First-principles data

hafnium tantalum niobium carbide (Hf<sub>3</sub>Ta<sub>2</sub>NbC<sub>6</sub>) (P-3m1, trigonal) by r2SCAN => density of states within about 0.4 eV of the Fermi energy 0.263 states/eV per atom
gallium aluminum phosphide (GaAlP<sub>2</sub>) (R-3m, rhombohedral), (0001)-plane biaxial strain: +3%, cell clamped out of plane by PBEsol (remark: without LO-TO splitting) => highest optical phonon frequency at Γ 441 cm⁻¹
YHgO<sub>6</sub>I (P312, trigonal) by r2SCAN => electron effective mass 0.43 m_0
B27 titanium monosilicide, (001)-plane biaxial strain: +1%, cell clamped out of plane by PBEsol => calculated E<sub>gap</sub> 0.00 eV [lab value: unstrained TiSi (Pnma): band gap = 0 eV (metallic, no gap)]
Sr-Ca-Pt-Ga compound SrCaPt<sub>2</sub>Ga (Imm2, orthorhombic) by HSE06 (remark: without LO-TO splitting) => highest optical phonon frequency at Γ 212 cm⁻¹
Mo2Ag2Cu (I4mm), +2.4% uniaxial strain along [001] by PBEsol => density of states within about 0.2 eV of the Fermi energy 0.696 states/eV per atom, strain-induced change in total energy 2.932 meV atom⁻¹, σ<sub>uniaxial</sub> (tensile > 0) 2.844 GPa
Mg-Pd-Cu compound MgPd<sub>3</sub>Cu<sub>2</sub> (P-3m1, trigonal) by PET-OMat-S (machine-learned potential) => elastic stiffness constant C<sub>44</sub> 39.98 GPa, VRH Poisson's ratio 0.343, longitudinal sound velocity v<sub>l</sub> (polycrystalline) 4.582 km/s, aggregate shear-wave velocity V<sub>S</sub> 2.243 km/s, elastic-constant Debye temperature T<sub>D</sub> 309.3 K
tricalcium dinitride (P-3m1, trigonal) by PBEsol => atomic volume 16.9 Å³ per atom
Hg<sub>2</sub>Zn<sub>4</sub>SeTe<sub>5</sub> (P3m1, trigonal) by Stillinger-Weber (force field) => modulus of rigidity (Hill average) 18.93 GPa, aggregate Young's modulus Y (VRH) 50.44 GPa, elastic stiffness constant C<sub>11</sub> 76.76 GPa, elastic stiffness constant C<sub>12</sub> 38.18 GPa, elastic stiffness constant C<sub>13</sub> 35.45 GPa, elastic stiffness constant C<sub>33</sub> 79.97 GPa
K<sub>2</sub>WO<sub>2</sub>F<sub>4</sub> (C2/m, monoclinic) by r2SCAN+D3(BJ)-ATM => atomic volume 14.8 Å³ per atom
Pt-Al-Sn compound PtAlSn (F-43m, cubic) by PBEsol (remark: doubtful) => density of states within about 0.4 eV of the Fermi energy 0.379 states/eV per atom
silver zinc iodide (I-4, tetragonal) by PBEsol => elastic-constant Debye temperature T<sub>D</sub> 122.2 K
MgGa2SnO6 (P-3m1) by PET-OMat-S+D3(BJ) (machine-learned potential) => atomic volume 12.0 Å³ per atom
Zr2SSeTe2 (P3m1), at 0.5 GPa by r2SCAN+D3(BJ) (remark: without LO-TO splitting) => highest optical phonon frequency at Γ 292 cm⁻¹
kesterite copper zinc tin sulfide by HSE06 => calculated lowest direct band-gap energy E<sub>dir</sub> 1.434 eV
boron nitride (P-6m2, hexagonal) by r2SCAN => calculated E<sub>gap</sub> 4.93 eV [lab value: optical gap = 6.04 eV (deep-UV cryogenic micro-photoluminescence of the exciton)]
sodium lutetium oxide (NaLuO<sub>2</sub>) (R3m, rhombohedral) by PBEsol => atomic volume 13.4 Å³ per atom
SbAsO<sub>4</sub> (I4<sub>1</sub>md, tetragonal) by HISS => atomic volume 12.2 Å³ per atom [lab value: SbAsO4 (P21/m): volume = 14.65 Å³/atom (diffraction)]
CeScSi (I4/mmm) by PBEsol => lowest q = 0 optical phonon frequency ν<sub>opt</sub> (minus sign if imaginary) 66.60 cm⁻¹
ScAg2Zn3 (P6/mmm) by PET-MAD-S 1.6 (machine-learned potential) => elastic stiffness constant C<sub>44</sub> 36.23 GPa, VRH Poisson's ratio 0.287, longitudinal sound velocity v<sub>l</sub> (polycrystalline) 4.400 km/s, aggregate shear-wave velocity V<sub>S</sub> 2.406 km/s, elastic-constant Debye temperature T<sub>D</sub> 311.2 K
YZrB4 (P6/mmm) by LDA => density of states within about 0.2 eV of the Fermi energy 0.233 states/eV per atom, modulus of rigidity (Hill average) 210.5 GPa, aggregate Young's modulus Y (VRH) 478.1 GPa, elastic stiffness constant C<sub>11</sub> 509.5 GPa, elastic stiffness constant C<sub>12</sub> 48.58 GPa, elastic stiffness constant C<sub>13</sub> 110.2 GPa
Sr<sub>2</sub>YScPt<sub>4</sub>Zn<sub>2</sub> (C222, orthorhombic) by PBEsol => atomic volume 21.5 Å³ per atom
Re<sub>4</sub>S<sub>5</sub>Se<sub>3</sub> (P3m1, trigonal) by rVV10+SOC => density of states within about 0.4 eV of the Fermi energy 0.875 states/eV per atom
AgGa<sub>2</sub>AsTe<sub>2</sub> (I-4m2, tetragonal) by PBEsol (remark: without LO-TO splitting) => highest optical phonon frequency at Γ 243 cm⁻¹